- γ'-MoC (P63/mmc): HSE06 cell volume per atom 10 A^3/atom
- C15 ZrZn₂ (Fd3̄m): optB86b-vdW cell volume per atom 16 A^3/atom [observed: volume = 16.86 Å³/atom (diffraction)]
- Heusler LiPd₂Ge (Fm3̄m): r²SCAN0 cell volume per atom 13 A^3/atom
- zinc arsenide (Zn₃As₂) (P4₂/nmc): revPBE+D3 cell volume per atom 20 A^3/atom [observed: volume = 20.33 Å³/atom (diffraction)]
- α-tin monoxide (P4/nmm): revPBE+D3 cell volume per atom 17 A^3/atom [observed: volume = 18.13 Å³/atom (296 K, diffraction)]
- iridium disulfide (IrS₂) (Pnma): vdW-DF-cx cell volume per atom 17 A^3/atom [observed: volume = 16.54 Å³/atom (diffraction)]
- lithium nitrate (LiNO₃) (R3̄c): LAK cell volume per atom 9 A^3/atom
- Tm₂CdS₄ (Fd3̄m): PBEsol cell volume per atom 24 A^3/atom
- hexagonal yttrium disilicide: PET-OMat (a learned potential that was trained on PBE), at its own relaxed structure and not DFT's cell volume per atom 19 A^3/atom [observed: volume = 17.53 Å³/atom (diffraction)]
- Rb2CO3 (P21/c): BLYP (remark: it relaxed far from the starting structure) cell volume per atom 20 A^3/atom [observed: volume = 17.97 Å³/atom (diffraction)]
- bcc potassium: optB88-vdW cell volume per atom 69 A^3/atom [observed: volume = 72.23 Å³/atom (78 K, diffraction)]
- bismoclite (bismuth oxychloride): LAK cell volume per atom 20 A^3/atom [observed: volume = 18.49 Å³/atom (293 K, diffraction)]